TaTi2MoP4 [Pmm2]
functional: r²SCAN
calculated electronic band gap: 0.00 eV

B3AlP3As [Amm2], at 3 GPa
functional: HSE06
calculated electronic band gap: 0.40 eV

Mn3Fe5 [R32]
functional: HSE06
average DOS within approximately ±0.2 eV of the Fermi level: 0.348 states/eV per atom
spin polarization near E_F: -28.34 %
maximum atom-resolved spin moment: 4.012 Bohr magnetons

Rh [Fm3̄m]
functional: LDA (VWN)
calculated electronic band gap: 0.00 eV
measured: band gap 0 eV (a metal, no gap)